At the r2SCAN level, Cu3O5Sr2 [Immm, no. 71] shows a formation energy from the elements of -1.7 eV/atom.
Experimentally, undoped CuO3Si (dehydrated dioptase, R-3) has a band gap of 3.52 eV (powder, 300 K, UV-VIS reflectance). According to M06-2X, Ca_Cu in CuO3Si [Pmma, no. 51] (1 of 8 replaced) (remark: not the ground state; doubtful) has a calculated widest band gap in the vicinity of the Fermi level of 7.987 eV, a calculated gap between the highest occupied and lowest unoccupied levels of 7.987 eV, a net spin magnetization integrated over the cell of 5 μ_B and a max. atomic spin moment m_s of 0.849 μ_B.
At the PBEsol level, the (11-20) surface plane of HgS2SeZn2 [P3m1, no. 156] (4.0 Å thick film) shows a VBM depth below vacuum of 5.8 eV.
According to PET-OMat-S (machine-learned potential), neutral Sr_Hf in HfO3Sr [R-3c, no. 167] (40-atom simulation cell, with respect to the elemental phases) has a formation energy of 8.7 eV.
According to r2SCAN, GaPd2Y2 [P4/mbm, no. 127] has a volume per atom of 21 Å^3/atom.
According to MS2, the (010) surface plane of ordered Mg0.5Cd0.5S [Pmmn, no. 59] (13.2 Å thick film) has a calculated E_gap of 1.6 eV.
At the optB86b-vdW level, Li8Pb3 [C2/m, no. 12] (remark: doubtful: it includes the strain energy of another functional's geometry) shows a formation energy from the elements of -0.3 eV/atom.
At the rev-vdW-DF2 level, neutral V_Pt (site 3 of 4) in Mg2Pt9Ru [P4/mmm, no. 123] (24-atom simulation cell, with respect to the elemental phases) (remark: doubtful: it includes the strain energy of another functional's geometry) shows a formation energy of 1.7 eV.
According to HSEsol, the (110) surface plane of fergusonite GdNbO4 (14.4 Å thick film) (remark: doubtful: it includes the strain energy of another functional's geometry) has a surface formation energy of 1.2 J/m2.
According to r2SCAN, the (111) surface plane of Br6Rb2W [Fm-3m, no. 225] (17.9 Å thick film) has a N(E) within ~0.2 eV of E_F of 1.280 states/eV per atom.
According to HSE06+D3, AlBrI2 [Cm, no. 8] has a lattice parameter along the a axis of 14.20 Å, a unit-cell parameter b of 4.080 Å and a length of lattice vector c of 6.197 Å.
According to HSE12, the (110) surface plane of FePdRh [P4/nmm, no. 129] (3.8 Å thick film) (remark: doubtful) has a work function of 4.4 eV.
According to PBEsol, Cd_Sn in hexagonal SnTi3 (1 of 6 replaced) has a N(E) within ~0.4 eV of E_F of 1.192 states/eV per atom.
According to PBEsol, GaIn2NSb2 [P3m1, no. 156] has a bulk elastic modulus of 56 GPa.
According to r2SCAN, Ag3Au5Ga6 [Amm2, no. 38] has a volume per atom of 18 Å^3/atom.
At the MACE-MPA-0 (machine-learned potential) level, Zn_Co in CsCl-type CoSi [Pm-3m, no. 221] (1 of 16 replaced) shows a substitutional energy of 3.0 eV.
At the v2-sregTM level, the (001) surface plane of Al2As2GaP [Immm, no. 71] (11.3 Å thick film) shows a N(E) within ~0.2 eV of E_F of 0.257 states/eV per atom.
At the MACE-MPA-0 (machine-learned potential) level, Ba4CuAgO8 [Cmmm] shows a shear modulus (VRH average) of 38.67 GPa, a modulus of elasticity (Hill average) of 100.8 GPa, a Γ-point frequency of the computational cell's topmost phonon branch of 441.1 cm-1, an energy of mixing ΔE_mix (reference states: Ba2CuO4 and Ba2AgO4, both in space group I4/mmm) of -0.205 meV/atom, a ν_H of 0.304 and a longitudinal acoustic velocity (polycrystalline average) of 4.697 km/s.
According to HSE06, Hf_Sr (site 3 of 3) in CaSr5Zn6 [C2/m, no. 12] (1 of 15 replaced) has a N(E) within ~0.4 eV of E_F of 0.630 states/eV per atom.
At the PBEsol level, neutral Rh_Te (site 1 of 3) in PtRh3Te8 [C2/m, no. 12] (supercell size: 36 atoms) shows a N(E) within ~0.4 eV of E_F of 0.551 states/eV per atom.
According to rev-vdW-DF2, neutral V_O (next to 1 Ge and 2 Hf) in ordered HfSn0.5Ge0.5O4 [P2/m, no. 10] (24-atom simulation cell, with respect to the elemental phases) (remark: doubtful: it includes the strain energy of another functional's geometry) has a formation energy of 5.1 eV.
According to r2SCAN+SOC, neutral V_Te (site 1 of 4) in Ge5SnTe6 [Pm, no. 6] (24-atom simulation cell, with respect to the elemental phases) (remark: doubtful: it includes the strain energy of another functional's geometry) has a formation energy of 1.6 eV.
According to PBEsol, the (100) surface of MgHoSn [I4/mmm] (4.4 Å film) (remark: doubtful) has a N(E) within ~0.2 eV of E_F of 2.956 states/eV per atom.
At the HSE06 level, ordered Sn0.5Ge0.5SSe [P21/m, no. 11] shows a calculated widest band gap in the vicinity of the Fermi level of 1.140 eV and a calculated gap between the highest occupied and lowest unoccupied levels of 1.140 eV.
At the PBEsol+DMFT level, Sr2CrNbO6 [C2/m] (remark: not the ground state) shows a largest lasting magnetic moment of any d shell in the paramagnetic regime of 2.869 μ_B and a largest equal-time local magnetic moment of any d shell of 3.030 μ_B.
At the rVV10 level, Cl4FHLa2 [C2/m, no. 12] (remark: doubtful) shows a reciprocal of the direction-averaged inverse hole effective mass of 2.891 mₑ.
At the HSE06 level, Pb4SnS3Se2 [Imm2] shows a calculated widest band gap in the vicinity of the Fermi level of 0.535 eV and a calculated gap between the highest occupied and lowest unoccupied levels of 0.535 eV.
At the PBEsol level, Zn_Mn in AsCrMn [P4/nmm, no. 129] (1 of 8 replaced) shows a lattice parameter along the a axis of 3.635 Å, a length of lattice vector c of 6.035 Å, an average of the 9 shortest interatomic distances from the doping site of 2.617 Å and an atomic volume change ΔΩ/Ω_0 of 2.124 %.
At the HSE06 level, KBiSTe [R3m] shows a lattice parameter along the a axis of 4.323 Å, a length of lattice vector c of 23.63 Å, a D_calc of 5.311 g/cm^3, a mean nearest-neighbor separation of 3.023 Å and a shortest interatomic distance d_min of 2.901 Å.
According to PBEsol, Cu_Hg (site 1 of 2) in ordered Hg0.75Zn0.25Te [I-42m, no. 121] (1 of 12 replaced) has a substitutional energy of 0.5 eV.
At the HSEsol level, the (11-20) surface plane of Al3As5BGa [R3m, no. 160] (3.9 Å thick film) shows a calculated E_g (direct) of 2.381 eV.
According to PBEsol+SOC, the (100) surface plane of As2GdNi4 [P42/mnm, no. 136] (7.2 Å thick film) has a work function of 4.7 eV.